Ga₃PAsN in No. 44 was studied in MS-PBEl, where its atomic volume equals 18 A^3/atom.

YbHgSn in No. 186 (+1% biaxial strain in the (0001) plane) was studied in MACE-MPA-0 (machine-learned potential), where its atomic volume equals 26 A^3/atom.

Within PBEsol+DMFT, LiNi in R-3m (on the lattice of MgNi) is found to have a largest long-lived d-shell local moment in the paramagnetic state of 0.395 μ_B, a largest instantaneous d-shell magnetic moment of 0.988 μ_B and a mass enhancement factor of 2.875.

Within HSE, Au4InPd7 in P-43m is found to have a calculated VBM–CBM gap of 0.0 eV.

Within r²SCAN, BaPdZn₂In in No. 44 (at 2 GPa) (remark: without LO-TO splitting) is found to have a top zone-centre optical mode of 182 cm⁻¹.

In experiments on GaTe (C2/m), the volume is 29.94 Å³/atom (diffraction). gallium telluride in No. 42 was studied in r2SCAN+D3(BJ), where its atomic volume equals 31 A^3/atom.

Ta₃MoSnP₃ in No. 38 was studied in r²SCAN, where its N(E) within ~0.2 eV of EF equals 0.414 states/eV per atom.

Within r2SCAN0, SrAlGaB₂O₇ in No. 146 (+1.5% biaxial strain in the (0001) plane) is found to have a calculated Eg (direct) of 7.196 eV, a strain energy of 3.788 meV per atom and an avg. in-plane stress (+ = tension) of 2.876 GPa.

GaAlInB₂N₅ in No. 8 was studied in GGA-PBEsol, where its atomic volume equals 9 A^3/atom.

Within TM, MgHfIrTl in No. 216 is found to have a ΔEf of -0.2 eV atom⁻¹.

ZrScRh₁₀ in No. 12 (-1.5% uniaxial strain along [100]) was studied in GGA-PBEsol, where its N(E) within ~0.4 eV of EF equals 1.120 states/eV per atom, its strain energy equals 2.271 meV per atom and its uniaxial stress σ (positive in tension) equals -3.485 GPa.

NiCu3In2 in P-3m1 was studied in HSE, where its incompressibility equals 114 GPa.

In experiments on unstrained GeO2 (P42/mnm), the static permittivity is 14.5 (single crystal, in the basal plane, infrared reflectance). Within r2SCAN+D3(BJ), alpha-quartz germania (-1.5% biaxial strain in the (0001) plane) is found to have an εs of 6.

Within GGA-PBEsol, ZrNb3CN3 in Amm2 is found to have a θD from the mean sound velocity of 692.3 K.

Within r²SCAN, indium nitride (+3% shear strain between [1-100] and [0001]) is found to have a mean nearest-neighbour (NN) spacing of 2.161 Å, a min. In–1NN distance of 2.161 Å and a maximum first-shell In–neighbour separation r_max of 2.173 Å.

Within HSE, silicon carbide in No. 156 (-1.5% biaxial strain in the (11-20) plane) is found to have a minimum optical phonon frequency ω_min at the Γ point (imaginary modes negative) of 170.3 cm⁻¹.

Pd₃FeAg₂ in No. 123 was studied in GGA-PBEsol (remark: doubtful: it relaxed to a cell whose proportions differ from the given one's by over 8%), where its ΔEf equals 0.0 eV atom⁻¹.

When Mg2GeO4 (spinel, Fd-3m) is measured, the optical gap is 5.1 eV (film, spectroscopic ellipsometry). Within DD-r2SCANH, γ-magnesium orthogermanate (-2% biaxial strain in the (001) plane) is found to have a calculated Eg (direct) of 7.277 eV.

Heusler ScCu2In in Fm-3m was studied in WC, where its N(E) within ~0.2 eV of EF equals 0.378 states/eV per atom and its average Fermi velocity equals 5.926 10⁵ m/s.

Within r²SCAN, Y₆SnGeC₂ in No. 225 (remark: without LO-TO splitting) is found to have a top zone-centre optical mode of 500 cm⁻¹.

Within TM, Zr4HfRu in P4/mmm is found to have a calculated VBM–CBM gap of 0.0 eV.

Within revTPSS, YScIn₆ in No. 123 is found to have an atomic volume of 23 A^3/atom.

ZrNbAl4 in F-43m (+0.5% biaxial strain in the (001) plane) was studied in HSE, where its minimum optical phonon frequency ω_min at the Γ point (imaginary modes negative) equals 137.8 cm⁻¹.

Within GGA-PBEsol, W₈Hg in No. 139 is found to have a minimum optical phonon frequency ω_min at the Γ point (imaginary modes negative) of 63.31 cm⁻¹.

Within GGA-PBEsol, ZrSnO₄ in No. 65 is found to have a maximum phonon frequency at Γ (simulation cell) of 744.0 cm⁻¹.

SrThF₆ in No. 225 was studied in GGA-PBEsol, where its minimum optical phonon frequency ω_min at the Γ point (imaginary modes negative) equals 31.59 cm⁻¹, its ε∞ (isotropic average) equals 1.873, its static refractive index n(0) averaged over directions equals 1.369 and its birefringence n∥ − n⊥ relative to the optic axis equals 0.000.

Sc6Co4NiPd in I4/mmm was studied in rVV10, where its magnetization M equals 0.2 μ_B/atom.

SrNiZnGe₂ in No. 107 was studied in r²SCAN, where its ρ0 × λ (∥ c) equals 18.38 10⁻¹⁶ Ω m².

In the lab, NiCu2Sn (alloy, Fm-3m) shows a formation enthalpy of -56.39 kJ/mol (298 K, tin solution drop calorimetry). Within vdW-DF-C09, NiCu₂Sn in No. 123 is found to have a ΔEf of 0.0 eV atom⁻¹.

LiLaYC₃O₉F in No. 156 was studied in SevenNet-l3i5 (machine-learned potential), where its θD from the mean sound velocity equals 441.1 K.

PtTe5 in P-1 was studied in BEEF-vdW, where its N(E) within ~0.4 eV of EF equals 0.423 states/eV per atom.

Within GGA-PBEsol, Rb₆OTe₂ in No. 164 is found to have an isotropic shear modulus μ (Hill approximation) of 9.35 GPa, a modulus of elasticity (Hill average) of 23.44 GPa, a stiffness matrix element C11 of 30.00 GPa, a stiffness matrix element C12 of 7.72 GPa and a stiffness matrix element C13 of 10.21 GPa.